First-principles data

Crystal; Symmetry; Case; Functional; Remark; Result; experimental value
kesterite Cu₂ZnGeS₄; -; -; HSE12s; -; "C13 60.94 GPa; C33 105.7 GPa; C44 48.25 GPa; Poisson's ratio νH in the Hill approximation 0.297; polycrystalline longitudinal elastic wave velocity vl 5.300 km s⁻¹; aggregate shear-wave velocity VS 2.849 km s⁻¹"; -
NaBSe2; I-42d; -; PBEsol; -; "C13 36.35 GPa; C33 53.01 GPa; C44 30.82 GPa; Poisson's ratio νH in the Hill approximation 0.344; polycrystalline longitudinal elastic wave velocity vl 4.261 km s⁻¹; aggregate shear-wave velocity VS 2.076 km s⁻¹"; -
Co4AgAl5; P4/mmm; -; r2SCAN; -; "C13 123.8 GPa; C33 203.8 GPa; C44 108.1 GPa; largest single-site spin moment (m_max) 0.618 μ_B; Poisson's ratio νH in the Hill approximation 0.262; polycrystalline longitudinal elastic wave velocity vl 6.499 km s⁻¹"; -
GaBP₂; P4̄m2, tetragonal; -; optB88-vdW; -; "C13 60.79 GPa; C33 207.7 GPa; C44 91.93 GPa; Poisson's ratio νH in the Hill approximation 0.198; hardness (Vickers, empirical estimate) 11.88 GPa; polycrystalline longitudinal elastic wave velocity vl 7.592 km s⁻¹"; -
Sr2Ag2MnO2Se2; I4/mmm; -; PBEsol; -; "C13 50.94 GPa; C33 93.00 GPa; C44 29.30 GPa; largest single-site spin moment (m_max) 3.649 μ_B; Poisson's ratio νH in the Hill approximation 0.290; polycrystalline longitudinal elastic wave velocity vl 4.290 km s⁻¹"; -
CdSnTe₂; P4/mmm, tetragonal; -; r2SCAN; -; "C13 20.80 GPa; C33 105.5 GPa; C44 17.04 GPa; Poisson's ratio νH in the Hill approximation 0.283; polycrystalline longitudinal elastic wave velocity vl 3.483 km s⁻¹; aggregate shear-wave velocity VS 1.917 km s⁻¹"; -
CdBe₃S₃Te; R3m, rhombohedral; -; N12; -; "C13 35.40 GPa; C33 119.6 GPa; C44 35.17 GPa; Poisson's ratio νH in the Hill approximation 0.267; polycrystalline longitudinal elastic wave velocity vl 5.514 km s⁻¹; aggregate shear-wave velocity VS 3.110 km s⁻¹"; -
Rb3K2LiSb2; R-3m; -; HSE06; -; "C13 2.60 GPa; C33 31.07 GPa; C44 2.69 GPa; Poisson's ratio νH in the Hill approximation 0.301; polycrystalline longitudinal elastic wave velocity vl 2.620 km s⁻¹; aggregate shear-wave velocity VS 1.398 km s⁻¹"; -
NbS₂; R3̄m, rhombohedral; -; rVV10; -; "C13 14.55 GPa; C33 55.06 GPa; C44 4.15 GPa; Poisson's ratio νH in the Hill approximation 0.314"; -
Cs₂SnCl₂At₂; I4/mmm, tetragonal; -; PBEsol; -; "C13 4.50 GPa; C33 25.08 GPa; C44 0.52 GPa; Poisson's ratio νH in the Hill approximation 0.369"; -
LaFe₂Ge; P6₃/mmc, hexagonal; -; HSE06; doubtful: the cell isn't fully relaxed; "C13 30.26 GPa; C33 98.34 GPa; C44 24.45 GPa; largest single-site spin moment (m_max) 2.958 μ_B; Poisson's ratio νH in the Hill approximation 0.261; polycrystalline longitudinal elastic wave velocity vl 4.378 km s⁻¹"; -
9R-ZnS; R3m; -; PBEsol; -; "C13 46.40 GPa; C33 148.0 GPa; C44 29.08 GPa; Poisson's ratio νH in the Hill approximation 0.310; polycrystalline longitudinal elastic wave velocity vl 5.438 km s⁻¹; aggregate shear-wave velocity VS 2.855 km s⁻¹"; "ZnS (F-43m): transverse speed of sound 2.78 km/s (from the shear modulus and density); ZnS (phase not stated): Poisson's ratio 0.31 (ceramic, 293 K, polycrystal average computed from measured single-crystal data); ZnS (sphalerite, F-43m): longitudinal speed of sound 5.38 km/s (isotropic polycrystalline average)"
Zr₈FeCoZn₂; I4/mmm, tetragonal; -; PBEsol; -; "C13 94.85 GPa; C33 146.6 GPa; C44 52.31 GPa; largest single-site spin moment (m_max) 0.844 μ_B; Poisson's ratio νH in the Hill approximation 0.330; polycrystalline longitudinal elastic wave velocity vl 4.956 km s⁻¹"; -
Ba4AsTe2I; I4/mmm; on the lattice of Ba4SbTe2I; PBEsol; -; "C13 8.32 GPa; C33 53.24 GPa; C44 10.68 GPa; Poisson's ratio νH in the Hill approximation 0.244; polycrystalline longitudinal elastic wave velocity vl 3.059 km s⁻¹; aggregate shear-wave velocity VS 1.780 km s⁻¹"; -
AuCu₂Ag; P4/mmm, tetragonal; -; LDA; -; "C13 163.1 GPa; C33 185.9 GPa; C44 82.12 GPa; Poisson's ratio νH in the Hill approximation 0.382; polycrystalline longitudinal elastic wave velocity vl 4.219 km s⁻¹; aggregate shear-wave velocity VS 1.845 km s⁻¹"; -
KInI3; R-3; -; r2SCAN; -; "C13 10.88 GPa; C33 16.31 GPa; C44 6.06 GPa; Poisson's ratio νH in the Hill approximation 0.348; polycrystalline longitudinal elastic wave velocity vl 2.205 km s⁻¹; aggregate shear-wave velocity VS 1.066 km s⁻¹"; -